Formula & Symmetry & Theory & Cell volume per atom [Å^3/atom] & measured \\
\hline
AlGa3Sb3As & Amm2 & PET-MAD-S 1.6 (machine-learned potential) & 27.6 & - \\
ordered Ge$_{0.5}$Sn$_{0.5}$S$_{0.5}$Te$_{0.5}$ & Amm2 & rev-vdW-DF2 & 25.9 & - \\
CuAl2-type iron hemiboride & - & GGA-PBEsol & 8.7 & volume 9.24 Å³/atom (diffraction) \\
ordered W$_{0.5}$Mo$_{0.5}$Te$_{2}$ & Pmn2$_{1}$ & PBE+D3(BJ) & 24.5 & - \\
ZnCd2Hg3S3Te3 & Cm & PET-OMat-S+D3(BJ) (machine-learned potential) & 29.1 & - \\
ordered K$_{0.5}$Li$_{0.5}$BiAlTaO$_{6}$ & I4mm & GGA-PBE & 12.2 & - \\
ZnScInO$_{4}$ & R3m & GGA-PBEsol & 12.5 & - \\
CuAu-ordered Al$_{0.5}$In$_{0.5}$As & - & LDA & 25.0 & - \\